Simulation summary

Calculations on CdHgSe2 [R3m] with Stillinger-Weber (force field) yield a volume of 27.9 Å³ per atom.
With r2SCAN, we obtain for WRe [Pm-3m] a volume of 15.3 Å³ per atom.
With PBEsol, we obtain for cubic PbF2 a volume of 17.0 Å³ per atom. In the lab, it shows a volume of 17.46 Å³/atom (diffraction).
With LDA, we obtain for Ag3Sn [P-3m1] a volume of 18.3 Å³ per atom. When Ag3Sn (Pmmn) is measured, the volume is 18.49 Å³/atom (diffraction).
Calculations on Ag2BrCl [P4/mmm] with PBEsol yield a volume of 21.6 Å³ per atom.
Calculations on beta-Sn with PBE+D3(BJ) yield a volume of 27.2 Å³ per atom. In experiments on it, the volume is 27.06 Å³/atom (298 K, diffraction).
Calculations on fluorite-type CoSi2 [Fm-3m] with vdW-DF-cx yield a volume of 12.8 Å³ per atom. In experiments on it, the volume is 12.87 Å³/atom (diffraction).
Calculations on Pd [Fm-3m] with PBEsol yield a volume of 14.6 Å³ per atom. Experimentally, it has a volume of 14.71 Å³/atom (diffraction).